Calculated properties

Task: estimate the PET-OMat-S (machine-learned potential) result for Ni3Zr2Hf (Amm2, orthorhombic) (+1.2% uniaxial strain along [100]).
Answer: atomic volume 16.6 Å³ per atom

Q: What does PBE give for ordered CdTe0.5Se0.5 (P-4m2, tetragonal) (-3% biaxial strain in the (001) plane) (remark: without LO-TO splitting)?
A: The highest phonon wavenumber at q = 0 (without LO–TO splitting) is 159 cm^-1.

Q: What does PBEsol give for ordered FeHg0.5Cd0.5 (Fm-3m, cubic) (remark: not the ground state)?
A: The magnetic moment per atom is 0.00 μB per atom.

Task: estimate the PBE+D3(BJ) result for Mg4CuAs3 (P-6m2, hexagonal) (at 6 GPa).
Answer: theoretical energy band gap 0.00 eV

Q: What does PBE give for FeSrNC2 (P4/mmm, tetragonal)?
A: The formation energy is 0.95 eV atom⁻¹.

In the lab, Mn4N (Pm-3m) shows a volume of 11.57 Å³/atom (diffraction).
Q: What does r2SCAN give for antiperovskite tetramanganese nitride (Pm-3m, cubic) (remark: doubtful)?
A: The atomic volume is 12.7 Å³ per atom.

Task: estimate the PET-MAD-S 1.6 (machine-learned potential) result for L11 CuPt (R-3m, rhombohedral).
Answer: atomic volume 13.6 Å³ per atom

Task: estimate the rSCAN result for a sheet of InSbSTe2 (remark: doubtful).
Answer: electron affinity χ 4.96 eV

Task: estimate the r2SCAN result for cubic barium titanium oxide (Pm-3m, cubic) (-3.6% uniaxial strain along [110]) (remark: doubtful).
Answer: mh* (harmonic average over directions) 0.601 m_e

In experiments on PbTe (Fm-3m), the smallest direct gap is 0.32 eV (rocksalt, 300 K, direct).
Q: What does PBE0 give for rock-salt PbTe (Fm-3m)?
A: The theoretical minimum direct band gap is 1.601 eV.

Experimentally, unstrained CuInSe2 (I-42d) has a volume of 24.26 Å³/atom (diffraction).
Q: What does PBEsol give for chalcopyrite CuInSe2 (I-42d) (-1.5% biaxial strain in the (001) plane)?
A: The atomic volume is 23.9 Å³ per atom.

Q: What does RPBE give for cubic CsO4Cl?
A: The theoretical energy band gap is 5.10 eV.

Task: estimate the MACE-MPA-0 (machine-learned potential) result for AuIn (P4/mmm) (+3% uniaxial strain along [001], other dimensions held).
Answer: lowest zone-centre optic mode frequency (negative when imaginary) 41.47 cm^-1

Task: estimate the r2SCAN result for SnGe4Si7 (Cm, monoclinic).
Answer: bulk modulus 82 GPa

Task: estimate the LDA result for PdCoPt (I4mm, tetragonal).
Answer: magnetic moment per atom 0.88 μB per atom

Task: estimate the TPSS result for BaSn (Cmcm) (remark: doubtful).
Answer: average Fermi velocity 3.100 10⁵ m/s

Task: estimate the MACE-MPA-0 (machine-learned potential) result for a sheet of WSeTe (+1.5% biaxial strain in its plane).
Answer: elastic strain energy 6.663 meV atom⁻¹ and avg. in-plane σ2D (tension > 0) 2.041 N/m

Q: What does MACE-MPA-0 (machine-learned potential) give for ordered In0.5Ga0.5P (Pmn2_1, orthorhombic) (-2.25% biaxial strain in the (001) plane)?
A: The atomic volume is 23.3 Å³ per atom.

Q: What does LDA give for CdCl2-type cobalt dichloride (remark: without LO-TO splitting)?
A: The highest phonon wavenumber at q = 0 (without LO–TO splitting) is 263 cm^-1.

Q: What does SevenNet-l3i5 (machine-learned potential) give for AlNiCo (F-43m, cubic) (remark: without LO-TO splitting)?
A: The highest phonon wavenumber at q = 0 (without LO–TO splitting) is 306 cm^-1.

As measured, SiSe2 (Ibam) has a formation enthalpy of -180 kJ/mol (298 K, thermochemical tables).
Q: What does PBE give for silicon(IV) selenide (P3_121, trigonal)?
A: The formation energy is -0.30 eV atom⁻¹.

Task: estimate the LDA result for Sc2YN3 (C2/m, monoclinic) (+1.5% uniaxial strain along [010]).
Answer: electronic DOS in a window of about ±0.4 eV centered on the Fermi energy 0.045 states/eV per atom, elastic strain energy 2.870 meV atom⁻¹ and applied uniaxial stress (σ > 0 for tension) 5.264 GPa

Measurements on unstrained Na2MoO4 (Fd-3m) find a volume of 13.50 Å³/atom (298 K, diffraction).
Q: What does CHGNet 0.3.0 (machine-learned potential) give for disodium molybdate (Fd-3m, cubic) (+2% biaxial strain in the (001) plane)?
A: The atomic volume is 14.5 Å³ per atom.

Q: What does PBEsol give for 6H-germanium carbide (started as P63mc)?
A: The energy difference ΔE with respect to the P3m1 phase is -0.44 meV atom⁻¹.